Task: estimate the r²SCAN result for cubic FeCoRuSi in F-43m, #216.
Answer: maximum local magnetic moment 3.13 μ_B, saturation magnetisation μ_0M_s 1.22 T, Fermi-level spin polarization magnitude 91 % and magnetic energy difference ΔE = E_other − EFM (lowest-energy other order) 99 meV per magnetic atom
When it is measured, the saturation moment per atom is 1.2 μB (5 K, isothermal magnetisation).

Q: What does r2SCAN+U give for monoclinic Fe3VO6 in C2/m, #12?
A: The maximum local magnetic moment is 3.96 μ_B, the saturation magnetisation μ_0M_s is 0.16 T, the Fermi-level spin polarization magnitude is 100 % and the magnetic energy difference ΔE = E_other − EFM (lowest-energy other order) is -195 meV per magnetic atom.

Task: estimate the r2SCAN+U result for rhombohedral Mn9O8Cl2 in R-3m, #166 (remark: the magnetic order is undecided).
Answer: magnetic moment per atom 0.26 μ_B/atom

Task: estimate the r2SCAN+rVV10 result for rhombohedral BaTl4SnPo4 in R-3m, #166.
Answer: rigidity modulus 10 GPa and Young's modulus 27 GPa